DFT results

Crystal & Symmetry & Functional & Remark & Result & measured \\
\hline
ZrO$_{2}$ & Pbcn & HSE & - & theoretical band-gap energy 6.05 eV & ZrO2 (phase not stated): band gap 5.8 eV \\
TiMo$_{3}$S$_{5}$Se$_{3}$ & P3m1 & PBE+D3(BJ) & - & mass density 5.533 g/cm³; ⟨d$_{NN}$⟩ 2.447 angstrom; cell length a 3.232 angstrom; c-axis lattice parameter 24.32 angstrom; ⟨d$_{NN}$⟩ (Ti site, 6-fold coordination) 2.408 angstrom & - \\
ordered In$_{0.8}$Al$_{0.2}$As$_{0.4}$Sb$_{0.6}$ & R3m & PET-OMAD-S+D3(BJ) (machine-learned potential) & - & lowest optical phonon frequency at Γ (imaginary shown as negative) 26.03 1/cm & - \\
ordered Ge$_{0.25}$Si$_{0.75}$ & P3m1 & GGA-PBE & - & lowest optical phonon frequency at Γ (imaginary shown as negative) 87.13 1/cm & - \\
Pb$_{3}$S$_{2}$Se & P-3m1 & HSE06@PBE & - & theoretical smallest direct gap 0.587 eV & - \\
LuLaO$_{3}$ & P2$_{1}$/m & GGA-PBE & - & theoretical smallest direct gap 4.184 eV & LuLaO3 (Pnma): optical gap 5.6 eV (at an unstated temperature, on a single crystal) \\
39R-SiC & - & vdW-DF-cx & - & theoretical band-gap energy 1.81 eV & SiC (4H, P63mc): band gap 3.23 eV (indirect) \\
ordered SrZr$_{0.5}$Ti$_{0.5}$O$_{3}$ & P4mm & GGA-PBE & doubtful: it includes the strain energy of another functional's geometry & formation energy per atom -3.16 eV atom⁻¹ & - \\
PbHfSr$_{2}$O$_{6}$ & P4/mmm & MACE-MPA-0+D3(BJ) (machine-learned potential) & without LO-TO splitting & maximum zone-center phonon frequency (no LO-TO splitting) 736 1/cm & - \\
WCdMg$_{2}$Te$_{6}$ & Fm-3m & PET-OMAD-S (machine-learned potential) & - & average volume per atom 32.4 Å^3/atom & - \\
Ag3BO3 & R32 & WC & - & formation energy per atom -0.94 eV atom⁻¹ & - \\
Sn$_{2}$NiAg$_{5}$ & Pmmn & GGA-PBE & doubtful: it includes the strain energy of another functional's geometry & formation energy per atom 0.08 eV atom⁻¹ & - \\
ordered In$_{0.5}$Al$_{0.5}$O & P4/mmm & PBE+D3(BJ) & - & formation energy per atom -1.53 eV atom⁻¹ & - \\
CrTiCa$_{2}$O$_{6}$ & P4/mmm & HSE03 & - & theoretical band-gap energy 0.00 eV & - \\
MnTa & Cmmm & r²SCAN & - & theoretical band-gap energy 0.00 eV & - \\
Sr2ZrSnO6 & I4/m & SevenNet-0 (machine-learned potential) & without LO-TO splitting & maximum zone-center phonon frequency (no LO-TO splitting) 746 1/cm & - \\